Compound, Symmetry, System, Method, Remark, Theoretical band gap Eg [eV], observed
Sb2SeTe2, R3m, "sheet, N = 3 layers", HSE06, doubtful, 0.18, "bulk Sb2SeTe2 (alloy, R-3m): band gap = 0.42 eV (98 K, FTIR)"
(001) B1 magnesium oxide surface, -, 8.5 Å thin film, r2SCAN, -, 4.16, "bulk MgO (rock-salt, Fm-3m): band gap = 7.8 eV (approximate)"
(110) zinc-blende Si0.5Ge0.5 surface, F-43m, H-capped slab of thickness 7.8 Å, PBE, -, 1.23, "Si0.5Ge0.5 (alloy, amorphous): optical gap = 1.45 eV (film, hydrogenated a-Si,Ge:H, about 50 at.% Ge, glow discharge, Tauc plot)"
diyttrium carbide, -, "(11-20) film, film thickness ~7 Å", LDA, -, 0.00, -